{"formula": "ZnO", "sg": "P42/mnm", "experiment": "ZnO (P63mc): band gap = 3.25 eV", "xc": "HSE06@PBE", "calculated min. direct gap [eV]": 2.634}
{"formula": "spinel magnesium indium oxide", "sg": "Fd-3m", "xc": "MACE-MPA-0 (machine-learned potential)", "average volume per atom [Å³ per atom]": 13}
{"formula": "In2GaAlO6 (indium gallium aluminum oxide)", "sg": "R3", "case": "at 10 GPa", "xc": "GGA-PBE", "average volume per atom [Å³ per atom]": 10}
{"formula": "BaMn2O3 (barium manganese oxide)", "sg": "Cmmm", "experiment": "BaMn2O3 (monoclinic low-temperature antiferromagnetic phase, C2/m): ordered moment = 4.7 μB (for Mn, neutron powder diffraction)", "xc": "LDA+U", "DOS near EF (about ±0.2 eV) [states/eV per atom]": 0.322, "near-EF spin polarization [%]": 6.22, "highest spin moment of any atom [μ_B]": 4.127}
{"formula": "tungsten trisulfide", "sg": "P6/mmm", "xc": "revPBE", "calculated electronic band gap [eV]": 0.0}
{"formula": "Cd2ZnSe3 (cadmium zinc selenide)", "sg": "P3m1", "experiment": "Cd2ZnSe3 (alloy, P63mc): band gap = 1.99 eV (295 K, photoluminescence)", "xc": "HSE06@PBE", "calculated electronic band gap [eV]": 1.5}
{"formula": "GeSiTaTi", "sg": "Pmmn", "xc": "GGA-PBE", "DOS near EF (about ±0.2 eV) [states/eV per atom]": 0.468}
{"formula": "alpha-cesium lead iodide", "experiment": "CsPbI3 (Pnma): volume = 44.39 Å³/atom (293 K, diffraction)", "xc": "SCAN", "average volume per atom [Å³ per atom]": 51}
{"formula": "TiTaCo6", "sg": "P4/mmm", "case": "-3% uniaxial strain along [100]", "xc": "GGA-PBEsol", "c-axis length [Å]": 7.194, "theoretical density [g/cm^3]": 10.76, "avg. NN distance rNN [Å]": 2.482, "distance from tantalum to the closest atom in its first coordination shell [Å]": 2.501, "distance from Ta to its farthest first-shell neighbor [Å]": 2.567, "⟨ε⊥⟩ [%]": 1.110}
{"formula": "La3FeAl2O9 (lanthanum iron aluminum oxide)", "sg": "P4/mmm", "xc": "GGA-PBEsol", "average volume per atom [Å³ per atom]": 11}
{"formula": "NaYAsBr", "sg": "R3m", "case": "+1% biaxial strain in the (0001) plane", "xc": "HSE", "calculated electronic band gap [eV]": 2.8}
{"formula": "intermetallic K3In3Bi2", "sg": "P-6m2", "xc": "r²SCAN", "remark": "doubtful: the k-mesh, or the interpolation on it, may be too coarse", "theoretical density [g/cm^3]": 4.766, "avg. NN distance rNN [Å]": 3.303, "a [Å]": 5.744, "c-axis length [Å]": 10.73, "first-shell ⟨d⟩ at the In site [Å]": 3.664}